face-centered tetragonal In (at 1 GPa) was studied in DFT-PBEsol, where its density of states within about 0.2 eV of the Fermi level equals 0.437 states/eV per atom, its mean Fermi velocity equals 15.36 10⁵ m/s, its Drude plasma energy (mean over directions) equals 10.94 eV, its Drude plasma energy (in the basal plane) equals 11.13 eV, its Drude plasma energy (along c) equals 10.53 eV and its resistivity times mean free path, ρλ (mean over directions) equals 6.796 10⁻¹⁶ Ω m². In the lab, In (I4/mmm) at ambient pressure shows a plasma energy of 10.9 eV (unrestricted Drude plus two-Lorentz fit).

In2Au in Fm-3m (+1% uniaxial strain along [001]) was studied in PBE+D3(BJ), where its density of states within about 0.2 eV of the Fermi level equals 0.348 states/eV per atom, its mean Fermi velocity equals 11.42 10⁵ m/s, its energy relative to the unstrained cell equals 0.181 meV/atom and its uniaxial stress, positive in tension equals 0.407 GPa.